DFT results

Ag6AlF12 (R-3) | r²SCAN | calculated band gap E_g 0.00 eV
NaGdCu2F8 (#97) | r2SCAN+U | density 5.08 g/cc | E_compound − E_competing phases -4 meV/atom
Pb3Ti2O7 (I4/mmm) | r2SCAN+rVV10 | magnetization M 0.00 μB per atom
HfSbTe (Immm) | r2SCAN+rVV10 | shear modulus of elasticity 57 GPa | Young's modulus 139 GPa
Fe4Si (#87) | r²SCAN | density 7.19 g/cc | E_compound − E_competing phases 61 meV/atom | crystal binding energy relative to isolated atoms 4.79 eV/atom | N(E_F) 0.47 per eV per atom
SmFe2Al (#51) | r²SCAN | E_f -0.21 eV/atom
ZnAs2 (P21/c) | HSE | calculated band gap E_g 0.94 eV; vs measured: band gap = 0.98 eV (300 K, exciton line in transmission plus binding energy)
NaAsS2 (P21/c), (110) surface | r2SCAN+rVV10 | E_surf 0.28 J/m²
anhydrous zinc sulfate (ZnSO4) (#82) | HSE | calculated smallest valence-to-conduction band separation at the same k-point 7.23 eV
Ga4Al2O9 (#2) | r²SCAN | shear modulus of elasticity 90 GPa | Young's modulus 233 GPa
ZnInAsSe (P-4m2) | r2SCAN+rVV10 | E_f -0.51 eV/atom
Sc2Se2S (C2/m), start: r²SCAN | G0W0 from r2SCAN | lowest direct r2SCAN+G0W0 bandgap 2.79 eV | r2SCAN-based G0W0 direct–fundamental gap difference 0.82 eV
Li7W5O16 (#1) | r2SCAN+U | atomic volume 10.7 Å3/atom
Hf3AlO (Cmcm) | derived from r2SCAN and from the RPA on formation and cohesion (on r2SCAN's orbitals) | discrepancy in energy of formation between the random-phase approximation and the exchange-correlation functional 0.07 eV/atom
Ca4P6O19 (#2) | r²SCAN | bulk elastic modulus 69 GPa
Mg2GeO4 (Fd-3m) | a learned potential, quasi-harmonic to first order, on a structure that the potential relaxed and DFT didn't | direction-averaged linear CTE at room temperature (MLIP) 6.4 ppm/°C | mean linear thermal expansion coefficient from 300 to 1000 K predicted by a machine-learning potential 8.4 ppm/°C | average Grüneisen parameter at room temperature from a machine-learning potential 1.18 | thermal pressure coefficient at room temperature from a machine-learning potential 3.41 MPa/K | MLIP-predicted coefficient of thermal expansion α_a at room temperature 6.4 ppm/°C | MLIP-predicted axial thermal expansion coefficient α_b at room temperature 6.4 ppm/°C